Simulation summary

Q: What does rev-vdW-DF2 give for LaPdGa$_2$Si (space group I4mm, no. 107)?
A: The V/N is 19.8 A^3/atom.

Q: What does LDA+U give for Cr$_2$S$_3$Se (space group P3m1, no. 156) (6 GPa)?
A: The V/N is 14.5 A^3/atom.

Q: What does PET-OMat-S+D3(BJ) (machine-learned potential) give for InGa3Te3Se (space group P3m1)?
A: The V/N is 29.8 A^3/atom.

Q: What does GGA-PBEsol give for Ge$_2$BiGaSe$_5$ (space group Cm, no. 8)?
A: The V/N is 26.0 A^3/atom.

Q: What does GGA-PBEsol give for Sn$_5$C$_2$Si$_3$ (space group R3m, no. 160)?
A: The V/N is 22.2 A^3/atom.

Q: What does HSE12s give for Cu$_7$Ga (space group Fm$\bar{3}$m, no. 225)?
A: The V/N is 12.4 A^3/atom.

Q: What does PET-OMat-S (machine-learned potential) give for VO$_3$ (space group R$\bar{3}$m, no. 166)?
A: The V/N is 13.0 A^3/atom.

Task: estimate the MACE-MPA-0 (machine-learned potential) result for VWN (space group P31m, no. 157).
Answer: V/N 11.5 A^3/atom

Q: What does PET-OMat-S (machine-learned potential) give for Ga$_2$AlInAs$_3$Sb (space group Cm, no. 8)?
A: The V/N is 26.6 A^3/atom.

Q: What does PET-OMAD-S (machine-learned potential) give for SiSO (space group I2$_1$2$_1$2$_1$, no. 24)?
A: The V/N is 18.2 A^3/atom.

Task: estimate the MACE-MPA-0 (machine-learned potential) result for SnCuLa₃Se₇ (space group No. 173) (-1.2% biaxial strain in the (0001) plane).
Answer: V/N 26.8 A^3/atom

Task: estimate the PET-OMAD-S (machine-learned potential) result for Ti$_4$AlSb (space group P$\bar{1}$, no. 2).
Answer: V/N 16.9 A^3/atom

Task: estimate the LDA result for Y3Te2Se (space group P-3m1).
Answer: V/N 25.7 A^3/atom

Task: estimate the PBEsol+D3(BJ) result for Ga$_3$AlPAs$_3$ (space group Amm2, no. 38).
Answer: V/N 21.8 A^3/atom

Q: What does r²SCAN give for CuInSiO$_4$ (space group Imma, no. 74)?
A: The V/N is 11.0 A^3/atom.

Q: What does GGA-PBEsol give for LaAg$_4$Zn (space group Cmmm, no. 65)?
A: The V/N is 19.9 A^3/atom.

Q: What does r²SCAN give for Rb$_5$BrI$_4$ (space group I4/mmm, no. 139)?
A: The V/N is 49.0 A^3/atom.

Q: What does mBEEF give for MgSc$_2$Pd$_3$ (space group P4/mmm, no. 123) (uniaxial strain ε = +1.2% along [110])?
A: The V/N is 17.3 A^3/atom.

Task: estimate the SevenNet-0+D3(BJ) (machine-learned potential) result for wurtzite-derived Zn$_2$PN$_3$ ((010)-plane biaxial strain: +1%).
Answer: V/N 10.6 A^3/atom

Q: What does GGA-PBEsol give for kesterite-type Cu$_2$ZnGeTe$_4$ ((110)-plane biaxial strain: +1%)?
A: The V/N is 26.9 A^3/atom.

Task: estimate the GGA-PBEsol result for TiTaZn$_4$ (space group P4/mmm, no. 123).
Answer: V/N 14.6 A^3/atom

Task: estimate the SevenNet-l3i5 (machine-learned potential) result for rutile GeO$_2$ (space group P4$_2$/mnm, no. 136).
Answer: V/N 9.7 A^3/atom
In the lab, it shows a volume of 9.20 Å³/atom (diffraction).

Q: What does r²SCAN+D3(BJ) give for Cu$_2$InGaO$_4$ (space group P$\bar{6}$m2, no. 187)?
A: The V/N is 12.1 A^3/atom.

Task: estimate the r²SCAN result for Mn4Al3GaGe4 (space group I4mm).
Answer: V/N 14.9 A^3/atom